{"compound": "tetragonal CuFe", "space_group": "P4/mmm", "system": "(110) face, 8.7 Å film", "method": "RPBE", "remark": "doubtful: it includes the strain energy of another functional's geometry", "surface energy [J/m²]": 1.51}
{"compound": "zinc blende CdSe", "space_group": "F-43m", "method": "r²SCAN", "mean electron effective mass [electron masses]": 0.09, "experiment": "CdSe (F-43m): electron mass 0.119 m_e (film, doped, 10.5 nm, 4.2 K, cyclotron resonance)"}
{"compound": "B20 NiSi", "system": "(001) face, 4.5 Å film", "method": "r²SCAN", "surface energy [J/m²]": 1.03}
{"compound": "Mg2SiO4", "space_group": "Fd-3m", "system": "neutral Mg-on-Si antisite, 56-atom cell", "method": "GGA-PBEsol", "computed widest gap near the Fermi level [eV]": 4.885, "computed gap between filled and empty levels [eV]": 0.000, "experiment": "undoped Mg2SiO4 (forsterite, Pnma): band gap 8.7 eV (300 K, normal-incidence specular reflectance)"}
{"compound": "orthorhombic Cl4N4SnTiZr2", "space_group": "Fmm2", "system": "two-dimensional (2D) nanosheet, 1 layer", "method": "PBE+D3(BJ)", "computed smallest direct gap [eV]": 1.389}
{"compound": "orthorhombic CdMg4O5", "space_group": "Immm", "method": "HSE", "computed smallest direct gap [eV]": 4.263}
{"compound": "hexagonal ReSiTi", "space_group": "P-62m", "system": "neutral Si-site vacancy (V_Si) (6-fold site), 27-atom cell, from the pure elements", "method": "AM05", "remark": "doubtful: it includes the strain energy of another functional's geometry", "formation energy [eV]": 4.88}
{"compound": "monoclinic AlO7ScSi2", "space_group": "C2", "method": "WC", "mean electron effective mass [electron masses]": 1.92}
{"compound": "orthorhombic Co5Fe3", "space_group": "Amm2", "method": "GGA-PBEsol", "formation energy [eV per atom]": 0.08}
{"compound": "Ta2BP", "space_group": "R-3m", "system": "(11-20) surface, 8.3 Å film", "method": "revPBE", "remark": "doubtful: it includes the strain energy of another functional's geometry", "surface energy [J/m²]": 2.39}
{"compound": "chromite (Cr2FeO4)", "system": "neutral Cr-site vacancy (V_Cr), 28-atom cell", "method": "r²SCAN+rVV10", "density of states within about 0.4 eV of the Fermi level [states/eV per atom]": 0.172, "spin polarisation near the Fermi level [%]": 100, "net spin moment of the cell [μB]": 2, "largest spin moment on one atom [μB]": 3.532}
{"compound": "tetragonal Al2CuNi", "space_group": "P4/mmm", "system": "neutral Al antisite on the Ni site (Al_Ni), 32-atom cell", "method": "AM05", "density of states within about 0.4 eV of the Fermi level [states/eV per atom]": 0.233}
{"compound": "alpha-ZrSi", "space_group": "Pnma", "method": "GGA-PBEsol", "density of states within about 0.2 eV of the Fermi level [states/eV per atom]": 0.257}
{"compound": "InGaSSe", "space_group": "P-6m2", "system": "neutral Se vacancy, 32-atom cell", "method": "PBE+D3(BJ)", "mean outward shift of the defect site's first shell of neighbours [Å]": -0.269, "largest shift of a host atom [Å]": 0.277}
{"compound": "monoclinic CGe3Si6", "space_group": "Cm", "method": "SevenNet-0 (machine-learned potential)", "shear modulus (Hill average) [GPa]": 35.73, "Young's modulus (Hill average) [GPa]": 92.84, "highest zone-centre vibration of the computed cell [cm⁻¹]": 616.9}
{"compound": "trigonal Mg4S2SeTe", "space_group": "P3m1", "method": "HSE06@PBE", "computed smallest direct gap [eV]": 2.216}
{"compound": "In4Sb3As", "space_group": "P-43m", "method": "LDA", "volume [Å³ per atom]": 32.2}
{"compound": "trigonal Ge3Si2Sn", "space_group": "P3m1", "system": "neutral Ge antisite on the Sn site (Ge_Sn), 24-atom cell", "method": "LDA", "density of states within about 0.4 eV of the Fermi level [states/eV per atom]": 0.081}
{"compound": "Li4Ag2InBi", "space_group": "R3m", "method": "RPBE", "remark": "doubtful: it includes the strain energy of another functional's geometry", "formation energy [eV per atom]": -0.28}
{"compound": "rhombohedral C2NbZr", "space_group": "R-3m", "method": "SevenNet-l3i5 (machine-learned potential)", "formation energy [eV per atom]": -0.73}
{"compound": "Li2MgSi", "space_group": "P-43m", "system": "Pt substituting for Li (site 1 of 3), 1 in 16", "method": "GGA-PBEsol", "substitution energy [eV]": -0.90}
{"compound": "hexagonal C3Mo2W", "space_group": "P-6m2", "system": "(11-20) face, 8.6 Å film", "method": "LDA", "surface energy [J/m²]": 4.08}
{"compound": "rhombohedral GeMg2O6Si", "space_group": "R3", "system": "neutral Mg-site vacancy (V_Mg) (site 2 of 2), 40-atom cell, from the pure elements", "method": "GGA-PBEsol", "formation energy [eV]": 8.74}
{"compound": "Y2TaNbO8", "space_group": "C2", "system": "N substituting for O (site 2 of 4), 12.5% N", "method": "GGA-PBEsol", "net spin moment of the cell [μB]": 1, "largest spin moment on one atom [μB]": 0.244}
{"compound": "CaMnSi", "space_group": "P4/nmm", "system": "(100) surface, 7.9 Å film", "method": "LDA", "net magnetic moment [μB per atom]": 0.66}
{"compound": "orthorhombic NbW3", "space_group": "Cmmm", "method": "GGA-PBEsol", "volume [Å³ per atom]": 16.1}
{"compound": "cubic CoFe7", "space_group": "Im-3m", "system": "Cu substituting for Co (Cu_Co), 1 in 4", "method": "LDA", "lattice constant a [Å]": 5.517, "mean distance from the doped site to its 8 nearest neighbours [Å]": 2.415, "change in volume per atom [%]": 0.203}
{"compound": "Hf2N2S", "space_group": "P63/mmc", "system": "(11-20) surface, 7.2 Å film", "method": "GGA-PBE", "computed smallest direct gap [eV]": 1.816}
{"compound": "orthorhombic Cu4LiNa3O4", "space_group": "Imm2", "method": "GGA-PBEsol", "mean distance from Na to its 4 nearest neighbours [Å]": 2.317}
{"compound": "Ga2Sc2P3N", "space_group": "I4/mmm", "method": "MACE-MPA-0 (machine-learned potential)", "bulk modulus [GPa]": 99}
{"compound": "orthorhombic C3Ge2Si3", "space_group": "Fmm2", "method": "GGA-PBEsol", "shear modulus (Hill average) [GPa]": 117.2, "Young's modulus (Hill average) [GPa]": 281.4, "energy of mixing from Si3Ge and GeC3 in the P-4m2 structure [meV/atom]": -124.2}
{"compound": "monoclinic Al2Ga2GeO8", "space_group": "C2/m", "system": "(001) face, 15.2 Å film", "method": "GGA-PBEsol", "surface energy [J/m²]": 1.54}